How well do first-principles methods describe cubic Hf3N4?

Band gap. Experiment gives 1.8 eV (cubic Th3P4 type, nearly direct; spectroscopy combined with theory, soft X-ray spectroscopy) and 2.05 eV (soft X-ray absorption and emission spectroscopy). Calculations give 1.13 eV with revTPSS, 1.02 eV with DFT (PBEsol), 1.70 eV with GW (G0W0 from PBEsol), 1.36 eV with DFT (r2SCAN), 1.92 eV with mBJ, 1.08 eV with vdW-DF3-opt2, 1.95 eV with hybrid DFT (HSE06), 2.33 eV with HISS+SOC, 1.53 eV with evGW0@r2SCAN, 0.90 eV with DFT (LDA), 1.11 eV with revPBE+D3, 1.03 eV with RPBE, 1.03 eV with DFT (PBE) and 2.65 eV with PBE0.

Density. In the lab it is 13.06 g/cm³ (cubic (c-Hf3N4)). Calculations give 13.06 g/cm³ with r2SCANh, 12.86 g/cm³ with DFT (PBE), 13.15 g/cm³ with r2SCAN+rVV10, 13.48 g/cm³ with DFT (PBEsol), 13.02 g/cm³ with DFT (r2SCAN) and 13.08 g/cm³ with hybrid DFT (HSE06).

Volume. Measurements give 10.75 Å³/atom (diffraction). Calculations give 10.78 Å³/atom with DFT (r2SCAN), 10.72 Å³/atom with hybrid DFT (HSE06), 10.91 Å³/atom with DFT (PBE), 10.67 Å³/atom with r2SCAN+rVV10, 10.74 Å³/atom with r2SCANh, 10.57 Å³/atom with mBEEF, 10.47 Å³/atom with PET-OMAD-S (machine-learned potential), 10.72 Å³/atom with PBE0, 11 Å³/atom with LAK, 10.51 Å³/atom with DFT (PBEsol), 10.47 Å³/atom with AM05, 10.56 Å³/atom with vdW-DF-cx, 10.46 Å³/atom with HSEsol and 10.63 Å³/atom with PBEsol, at 300 K with vibrations, on the crystal relaxed again in that.

Lattice constant a. Experiment gives 6.701 Å (Th3P4 type) and 6.702 Å (powder). Calculations give 6.662 Å with vdW-DF-cx, 6.667 Å with revPBE+D3, 6.7 Å with r2SCANh, 6.711 Å with DFT (PBE), 6.641 Å with HSEsol, 6.671 Å with SCAN, 6.853 Å with BLYP, 6.718 Å with optB88-vdW, 6.696 Å with PBE0, 6.596 Å with DFT (LDA), 6.651 Å with DFT (PBEsol), 6.695 Å with hybrid DFT (HSE06), 6.706 Å with DFT (r2SCAN) and 6.655 Å with MS2.

Bulk modulus. Experiment gives 227 GPa (cubic (c-Hf3N4)) and 250 GPa (cubic Th3P4 type, approximate, preliminary, pressure derivative fixed at 4). Calculations give 249 GPa with optB86b-vdW, 206 GPa with DFT (PBE), 175 GPa with RPBE, 225 GPa with hybrid DFT (HSE06), 227 GPa with PBE0, 259 GPa with revTPSS, 206 GPa with BEEF-vdW, 187 GPa with PET-OMat, Reuss's bound at 300 K, on a structure that the potential relaxed and DFT didn't, 228 GPa with r2SCAN0, 216 GPa with DFT (r2SCAN), 161 GPa with B3LYP, 260 GPa with AM05, 252 GPa with DFT (PBEsol) and 236 GPa with PBEsol, Reuss's bound at 300 K, on the crystal relaxed again in that.